Calculated properties

formula & symmetry & case & theory & remark & result & measured \\
\hline
Ni$_{2}$PtAl$_{5}$ & Imm2, orthorhombic & - & EAM (force field) & - & mean atomic volume 14.7 Å^3/atom & - \\
NbTi2SSe5 & P3m1 & - & r²SCAN+rVV10 & - & ΔH$_{f}$ -1.24 eV/atom & - \\
Pb$_{4}$SnSe$_{5}$ & R$\bar{3}$m, rhombohedral & - & DFT-HSE06 & - & theoretical density 7.718 g cm⁻³; mean nearest-neighbor separation 3.061 Å; lattice constant a 4.337 Å; unit-cell edge length c 53.19 Å; ⟨d$_{NN}$⟩ (Sn site, 6-fold coordination) 3.022 Å & - \\
Fe$_{5}$Co$_{5}$PtNi & Imm2, orthorhombic & +0.5% biaxial strain parallel to (001) & DFT-PBEsol & - & electronic DOS in a window of about ±0.4 eV centered on the Fermi energy 0.865 states/eV per atom; spin polarization near E$_{F}$ -59.29 %; maximum atom-resolved spin moment 2.879 μB; energy difference ΔE with respect to the unstrained lattice 0.184 meV per atom; mean in-plane stress σ$_{∥}$ (positive = tensile) 0.508 GPa & - \\
GdOH & R$\bar{3}$m, rhombohedral & - & RS-DDH & - & net spin moment 2.33 μ_B/atom & - \\
C$_{20}$H$_{14}$N$_{2}$O$_{8}$ & P$\bar{1}$, triclinic & at 2 gigapascals & rVV10 & - & computed band gap 1.20 eV & - \\
4Hb-TaS$_{2}$ & - & +1.5% biaxial strain parallel to (0001) & HSE06+D3(BJ) & - & computed band gap 0.00 eV & - \\
MnCd$_{2}$Bi$_{3}$S$_{6}$ & C2/m, monoclinic & fixed MnCo$_{2}$Bi$_{3}$S$_{6}$ cell & DFT (LDA) & - & electronic DOS in a window of about ±0.4 eV centered on the Fermi energy 0.406 states/eV per atom; spin polarization near E$_{F}$ -10.68 %; maximum atom-resolved spin moment 2.786 μB & - \\
PtCo$_{2}$CuRuAl$_{5}$ & Cm, monoclinic & - & DFT-PBEsol & - & computed band gap 0.00 eV & - \\
Ti$_{3}$Ni$_{2}$Ga$_{3}$ & P$\bar{6}$2m, hexagonal & - & optB88-vdW & doubtful: it includes the strain energy of another functional's geometry & ΔH$_{f}$ -0.48 eV/atom & - \\
HfNi$_{6}$Ge$_{6}$ & P6/mmm, hexagonal & +0.75% biaxial strain parallel to (0001) & DFT-r2SCAN & - & computed band gap 0.00 eV & - \\
BaCu$_{3}$O$_{4}$ & Cmmm, orthorhombic & uniaxial strain ε = +0.75% along [001] & MACE-MPA-0 (machine-learned potential) & - & mean atomic volume 15.7 Å^3/atom & unstrained BaCu3O4 (Cmmm): volume = 14.97 Å³/atom (diffraction) \\
Sr$_{2}$NiWO$_{6}$ & I4/m, tetragonal & uniaxial strain ε = -1% along [001] & vdW-DF-cx & - & net spin moment 0.20 μ_B/atom & - \\
MoPt$_{3}$Cu$_{2}$ & P4/mmm, tetragonal & -1% biaxial strain parallel to (001) & DFT-r2SCAN & - & lattice constant a 2.740 Å; unit-cell edge length c 11.15 Å; theoretical density 16.03 g cm⁻³; mean nearest-neighbor separation 2.665 Å; d$_{min}$(Cu–first shell) 2.625 Å; longest Cu bond length in the first coordination shell 2.740 Å & - \\
Zr$_{6}$AlGaP & P$\bar{6}$, hexagonal & - & HSEsol & - & electronic DOS in a window of about ±0.2 eV centered on the Fermi energy 0.599 states/eV per atom & - \\
FeCoPd$_{4}$Ni$_{10}$ & C2/m, monoclinic & - & HSE12s & - & electronic DOS in a window of about ±0.4 eV centered on the Fermi energy 0.246 states/eV per atom; spin polarization near E$_{F}$ -22.08 %; maximum atom-resolved spin moment 3.400 μB & - \\
cubic HfO$_{2}$ & - & - & DFT-PBEsol & - & Voigt–Reuss–Hill shear modulus 120.7 GPa; Young's modulus (Voigt–Reuss–Hill average) 315.4 GPa; stiffness matrix element C11 595.9 GPa; stiffness matrix element C12 110.4 GPa; stiffness matrix element C44 72.48 GPa & HfO2 (P21/c): shear modulus = 109.2 GPa (powder, sonic resonance at room temperature); HfO2 (monoclinic, P21/c): Young's modulus = 240 GPa (298 K) \\
tetragonal CsO$_{2}$ & - & +1.2% biaxial strain parallel to (001) & DFT-PBEsol & doubtful: the average over energy may be far from the value at the Fermi level itself, and can even change the other way & electronic DOS in a window of about ±0.2 eV centered on the Fermi energy 2.201 states/eV per atom & - \\
V$_{6}$Al$_{2}$C & Immm, orthorhombic & - & MS1 & doubtful: it includes the strain energy of another functional's geometry & ΔH$_{f}$ -0.27 eV/atom & - \\
Ni$_{4}$V$_{2}$Ge$_{5}$ & Ibam, orthorhombic & uniaxial strain ε = +2% along [100] & DFT-HSE06 & - & electronic DOS in a window of about ±0.4 eV centered on the Fermi energy 0.423 states/eV per atom & - \\
IrPb & P6$_{3}$/mmc, hexagonal & - & DFT-HSE06 & - & mean atomic volume 20.7 Å^3/atom & volume = 19.21 Å³/atom (diffraction) \\
Fe4Ir2GaSn & P-4m2 & - & PET-OMat-S (machine-learned potential) & - & softest optical mode frequency at q = 0 (negative if unstable) 65.63 cm-1 & - \\
AlGaS$_{2}$Te & P4$_{3}$, tetragonal & - & r²SCAN0 & doubtful: it includes the strain energy of another functional's geometry & total energy with respect to the Pmm2-ordered phase 0.213 meV per atom & - \\
CoAgSb6 & R-3 & - & DFT-r2SCAN & without LO-TO splitting & highest Γ-point phonon frequency 218 cm-1 & - \\
Ni$_{3}$AuSn$_{2}$ & P6$_{3}$/mmc, hexagonal & +0.75% biaxial strain parallel to (0001) & MACE-MPA-0 (machine-learned potential) & - & energy difference ΔE with respect to the unstrained lattice 1.402 meV per atom; mean in-plane stress σ$_{∥}$ (positive = tensile) 1.732 GPa & - \\
MnB2 & P6/mmm & -1.2% uniaxial strain along [0001] & mTASK & - & electronic DOS in a window of about ±0.4 eV centered on the Fermi energy 0.086 states/eV per atom; maximum atom-resolved spin moment 3.209 μB & unstrained MnB2 (P6/mmm): ordered moment = 2.6 μB (powder, for Mn, neutron diffraction) \\
La$_{2}$Rh$_{2}$SiGeN$_{2}$ & Imma, orthorhombic & at 5 gigapascals & DFT-r2SCAN & - & electronic DOS in a window of about ±0.4 eV centered on the Fermi energy 0.337 states/eV per atom & - \\
Al$_{5}$Ga$_{3}$N$_{8}$ & C222, orthorhombic & uniaxial [100] strain of +1.5%, laterally clamped & DFT-HSE06 & - & computed band gap 3.64 eV & - \\
ErZrBi & P4/nmm, tetragonal & at 6 gigapascals & DFT-PBEsol & doubtful: the cells may be in different spin or electronic states, so their differences needn't come from the stated change & electronic DOS in a window of about ±0.2 eV centered on the Fermi energy 3.289 states/eV per atom; spin polarization near E$_{F}$ -79.23 %; maximum atom-resolved spin moment 2.438 μB & - \\
C$_{16}$H$_{8}$N$_{2}$ & P$\bar{1}$, triclinic & - & HSE06+D3 & - & computed smallest valence-to-conduction band gap at the same k-point 2.258 eV; directional harmonic mean hole mass ⟨1/m$_{h}$*⟩⁻¹ 3.241 m0 & - \\
Hf2ZrTiSi4 & Pm & -4.5% uniaxial strain along [100], other dimensions held & DFT-r2SCAN & doubtful & energy difference ΔE with respect to the unstrained lattice 37.61 meV per atom & - \\
CoNi$_{4}$ & Immm, orthorhombic & - & DFT-PBEsol & - & net spin moment 0.83 μ_B/atom & - \\